Crystal  Space group  System  Functional  Remark  Result  experimental value
Ti2V2Mn2FeCo  P4mm  uniaxial [001] strain of -1%  SevenNet-0 (machine-learned potential)  -  mean atomic volume 12.4 Å3/atom  -
VCuI2F  C2/m  -  DFT-LDA  -  highest spin magnetic moment among all atomic sites 2.564 μ_B  -
ordered Ga0.5Al0.5N  P3m1  ε_biax = -3.6% in the (0001) plane, all other strains zero  DFT (PBE)  -  computed electronic band gap 2.82 eV  -
Sr2TiSnO6  Fm-3m  -2% biaxial strain in the (001) plane  SevenNet-l3i5 (machine-learned potential)  -  strain energy E_s 10.62 meV/atom; half-trace of the in-plane stress tensor (compression negative) -6.789 GPa  -
delta-WN  P-6m2  -1.2% isotropic strain within the (0001) plane  PET-MAD-S 1.6 (machine-learned potential)  -  mean atomic volume 10.0 Å3/atom  unstrained WN (P-6m2): volume = 10.23 Å³/atom (diffraction)
Fe3C2Ge  P63/mmc  -  DFT (PBE)  doubtful: it includes the strain energy of another functional's geometry  ΔE_f 0.22 eV atom⁻¹  -
La2YAlO6  P4/mmm  -  HSE03  -  computed direct gap E_g,dir 2.986 eV  -
Fe3Pt4Ni5  Pmmm  -  r2SCAN meta-GGA  doubtful: it includes the strain energy of another functional's geometry  ΔE_f -0.24 eV atom⁻¹  -
β-SbO2  -  uniaxial [001] strain of +1.6%  PET-OMat-S (machine-learned potential)  -  strain energy E_s 0.968 meV/atom; tension-positive uniaxial stress 1.592 GPa  -
ordered Ta0.5Nb0.5N  P-3m1  -  DFT (PBE)  -  mean atomic volume 10.9 Å3/atom  -
SiO2  C2221  -  r2SCAN meta-GGA  -  ΔE_f -3.01 eV atom⁻¹  SiO2 (cristobalite): formation enthalpy = -909.5 kJ/mol, or -3.142 eV/atom (298 K, marked uncertain)
CrMoN2  P-3m1  -  DFT (PBEsol)  -  bulk elastic modulus 379 GPa  -
Sc2In2GaN5  R3m  +0.75% biaxial strain in the (0001) plane  DFT-LDA  -  strain energy E_s 1.644 meV/atom; half-trace of the in-plane stress tensor (compression negative) 3.426 GPa  -
Pb2GeSiO8  Cmm2  -  DFT (PBEsol)  -  ρ_calc 7.973 g/cm^3; mean nearest-neighbor separation 1.893 Å; a-axis lattice constant 6.532 Å; lattice constant b 6.558 Å; unit-cell parameter c 6.254 Å; average of the 6 shortest interatomic distances from the Pb site 2.151 Å  -
SrAl2ZrO6  I-42m  at a pressure of 5 GPa  PBE0@PBE  -  computed direct gap E_g,dir 5.435 eV  -
YSi2TaO8  I-4m2  -  MACE-MPA-0 (machine-learned potential)  -  lowest zone-center optical phonon frequency (negative if imaginary) 133.4 cm^-1  -
CsTiBr3  P63/mmc  +3% isotropic strain within the (0001) plane  DFT (PBEsol)  -  DOS near E_F (about ±0.2 eV) 0.491 states/eV per atom; electron spin polarization in an energy window around E_F 75.40 %; strain energy E_s 4.138 meV/atom; half-trace of the in-plane stress tensor (compression negative) 0.774 GPa  -
KSbO2  R-3m  -  PW91  -  computed electronic band gap 0.16 eV  -
SbB7N8  Amm2  lattice fixed to that of AlB7N8  rev-vdW-DF2  -  mean nearest-neighbor separation 1.456 Å; average of the 3 shortest interatomic distances from the Sb site 1.922 Å  -
YP2  P6/mmm  -  rSCAN  -  computed electronic band gap 0.00 eV  -
LaAlO3  P3m1  -  DFT (PBE)  -  ρ_calc 5.145 g/cm^3; mean nearest-neighbor separation 2.039 Å; a-axis lattice constant 3.538 Å; unit-cell parameter c 6.367 Å; average of the 4 shortest interatomic distances from the Al site 1.980 Å  LaAlO3 (pseudocubic perovskite, R-3c): density = 6.51 g/cm³ (single crystal, 298 K)
Pb2AlBiO6  P4/mmm  -  DFT-LDA  -  lowest zone-center optical phonon frequency (negative if imaginary) -100.4 cm^-1  -
SrCuZnGe2  I-4m2  -  DFT (PBEsol)  -  mean atomic volume 18.6 Å3/atom  -
γ-TeO2  P212121  -  DFT (PBE)  -  mean atomic volume 16.8 Å3/atom  volume = 15.23 Å³/atom (diffraction)
GeSi2C2Sn  Imm2  -  DFT (PBE)  doubtful: it includes the strain energy of another functional's geometry  ΔE_f 0.41 eV atom⁻¹  -
Cs2AgYCl6  Fm-3m  -  DFT (PBEsol)  doubtful  S-wave velocity of the polycrystalline material 1.393 km/s; Debye temperature from elastic constants 151.3 K  -
CrPS4  -  sheet, +1% biaxial strain in its plane  HSE06 hybrid DFT  -  VBM depth below vacuum 6.65 eV  -
La3Ti2N3O4  I-4m2  uniaxial [110] strain of +2%  DFT (PBE)  -  mean atomic volume 13.6 Å3/atom  -
ScGa3O6  P-3m1  on the lattice of ScIn3O6  r2SCAN+rVV10  -  electron effective mass 0.25 m_0  -
InAlO3  R3c  -  PBE0  -  computed direct gap E_g,dir 4.589 eV  -
IrPt3Ge2Si2  Pm  -  vdW-DF-cx  -  mean atomic volume 15.6 Å3/atom  -
Co2Ni3Si10  C2/m  -1% biaxial strain in the (001) plane  DFT (PBE)  -  maximum first-shell bond length around nickel 2.355 Å; strain perpendicular to the (001) plane 0.893 %  -